Simulation summary

* tetragonal TiScSb (P4/nmm): r2SCAN meta-GGA crystallographic density Dx 5.66 g cm⁻³, energy relative to competing phases -17 meV per atom, cohesive energy (E_coh) 4.57 eV/atom, total DOS at the Fermi energy 0.73 per eV per atom
* hexagonal Be3SrO4 (P-62c): r2SCAN meta-GGA V/N 10 Å³/atom; vs measured: volume = 10.21 Å³/atom (diffraction)